{"compound": "hexagonal Ag1 Na1 S1", "space_group": "#187", "method": "r2SCAN", "V/N [Å3/atom]": 21.1}
{"compound": "trigonal Li1 S1 Tl1", "space_group": "#156", "method": "PBEsol", "V/N [Å3/atom]": 22.9}
{"compound": "orthorhombic Ba3 S4 Sn1", "space_group": "#25", "method": "PET-OMAD-S (machine-learned potential)", "V/N [Å3/atom]": 30.3}
{"compound": "orthorhombic Bi1 Li1 Rb2", "space_group": "#63", "method": "MS0", "V/N [Å3/atom]": 41.4}
{"compound": "Zn2Ga2Sn2BiSb5", "space_group": "C2", "method": "HSE06", "V/N [Å3/atom]": 31.4}
{"compound": "monoclinic O2 Sr1", "space_group": "#15", "method": "r2SCAN", "V/N [Å3/atom]": 15.1, "measured": "O2 Sr1 (I4/mmm): volume = 13.76 Å³/atom (diffraction)"}
{"compound": "TaGe2", "space_group": "P6222", "method": "HSE06", "V/N [Å3/atom]": 16.0, "measured": "volume = 15.79 Å³/atom (diffraction)"}
{"compound": "TaMoAu", "space_group": "Cmmm", "method": "PBEsol", "V/N [Å3/atom]": 16.4}
{"compound": "scheelite-type YVO₄", "system": "-1% biaxial strain in the (100) plane", "method": "MACE-MPA-0+D3(BJ) (machine-learned potential)", "V/N [Å3/atom]": 12.0, "measured": "unstrained YVO4 (I41/amd): volume = 13.28 Å³/atom (diffraction)"}
{"compound": "HfSe2", "space_group": "R-3m", "system": "at 1 GPa", "method": "r2SCAN+D3(BJ)", "V/N [Å3/atom]": 24.9}
{"compound": "orthorhombic Cs2 O5 P2 S1", "space_group": "#44", "method": "SevenNet-l3i5 (machine-learned potential)", "V/N [Å3/atom]": 25.2}
{"compound": "monoclinic Pt2 S5 Ta1 Te1", "space_group": "#8", "method": "rVV10", "V/N [Å3/atom]": 21.5}